Simulation summary

ordered Cd₀.₅Zn₀.₅O in P3m1, no. 156; HSE06+D3(BJ); theoretical direct band gap: 1.470 eV
HfMoS₄, two-dimensional structure; DFT (PBEsol); cell length a: 3.286 angstrom; lattice parameter b: 5.812 angstrom; avg. NN distance r_NN: 2.437 angstrom; thickness between the outermost atoms: 3.165 angstrom; distance from sulfur to the closest atom in its first coordination shell: 2.409 angstrom; distance from S to its farthest first-shell neighbor: 2.567 angstrom
AlB₃N₂As₂ in P3m1, no. 156; r²SCAN+rVV10; theoretical bandgap: 0.00 eV
W₃ReS₈ in P6̄m2, no. 187; vdW-DF-cx; mean atomic volume: 17.5 Å^3/atom
RuIr₂NbO₈ in Cmmm, no. 65; DFT (PBEsol); theoretical bandgap: 0.00 eV
TiSiS₂ in Pmm2, no. 25; PBE+D3(BJ); lowest Γ-point phonon frequency excluding acoustic modes (imaginary reported as negative): 126.5 cm-1
Hf₂CuAl in P3m1, no. 156; DFT (PBEsol); DOS within ~0.2 eV of E_F: 0.609 states/eV per atom; mean Fermi velocity ⟨v_F⟩: 3.389 10⁵ m/s
L10 NbIr; revPBE; mean atomic volume: 16.3 Å^3/atom [experimental value: volume 15.67 Å³/atom (diffraction)]
Cu₁₂As₄S₁₃ in I4̄3m, no. 217, (001) in-plane biaxial strain of +2%, no out-of-plane cell relaxation; DFT (PBEsol); theoretical bandgap: 0.00 eV [experimental value: Cu12As4S13 (I-43m): band gap 1.75 eV (nanostructure)]
HfNbN₂ in P4/mmm, no. 123; PET-OMat-S (machine-learned potential); E_f: -1.37 eV per atom
corundum-type Rh₂O₃; DFT (PBEsol); mean atomic volume: 10.5 Å^3/atom
ordered MoSe₁.₅Te₀.₅ in Imm2, no. 44; rev-vdW-DF2; E_f: -0.56 eV per atom
PbCdSeTe in Amm2, no. 38; SevenNet-l3i5 (machine-learned potential); mean atomic volume: 30.8 Å^3/atom
GaAl2As3 in Imm2, -3.6% uniaxial strain along [100]; HSE06 hybrid DFT; theoretical bandgap: 1.80 eV
2H-WS2 in P63/mmc; GFN1-xTB (tight binding) (remark: doubtful: it relaxed to a cell whose proportions differ from the given one's by over 8%); Hill-averaged shear modulus G_H: 36.79 GPa; modulus of elasticity (Hill average): 92.44 GPa; single-crystal elastic constant C11: 204.6 GPa; single-crystal elastic constant C12: 40.09 GPa; single-crystal elastic constant C13: 15.21 GPa [experimental value: WS2 (P63/mmc): Young's modulus 302.4 GPa (monolayer)]
NbWS₂Se₂ in Pm, no. 6, -1.5% uniaxial strain parallel to [010]; DFT-LDA; DOS within ~0.4 eV of E_F: 0.390 states/eV per atom